Calculated properties

## orthorhombic PbHgIn2Te4 [I222, no. 23]
r2SCAN+rVV10 results
average volume per atom: 30.6 Å³ per atom

## CsZn2(BO3)Cl2 [R32]
hybrid DFT (HSE06) results
average volume per atom: 23.4 Å³ per atom

## L12 Pt3Ga
DFT (PBE) results
average volume per atom: 15.3 Å³ per atom
measured: Pt3Ga (P4/mbm): volume 14.76 Å³/atom (diffraction)

## orthorhombic SnO·2H2O [Cmc2_1, no. 36]
r2SCAN+rVV10 results
average volume per atom: 10.9 Å³ per atom

## tetragonal Li8MgGe [P-4m2, no. 115]
DFT (PBE) results
average volume per atom: 18.4 Å³ per atom

## monoclinic CuFe3O5 [C2/m, no. 12]
r2SCAN+rVV10 results
average volume per atom: 11.1 Å³ per atom

## trigonal Mn3V2S8 [P-3m1, no. 164]
DFT (PBE) results
average volume per atom: 16.7 Å³ per atom

## AgCo2SeCl3 [P2221]
DFT (r2SCAN) results
average volume per atom: 25.7 Å³ per atom

## NaNd2OsO6 [P21/c]
DFT (r2SCAN) results
average volume per atom: 13.0 Å³ per atom
measured: volume 12.94 Å³/atom (294 K, diffraction)

## rhombohedral LiEuCl3 [R3c, no. 161]
r2SCAN+rVV10 results
average volume per atom: 23.4 Å³ per atom

## rhombohedral Ga2SeS [R3m, no. 160]
r2SCAN+D4 results
average volume per atom: 23.1 Å³ per atom

## tetragonal cesium perrhenate [I4_1/amd, no. 141]
DFT (r2SCAN) results
average volume per atom: 21.5 Å³ per atom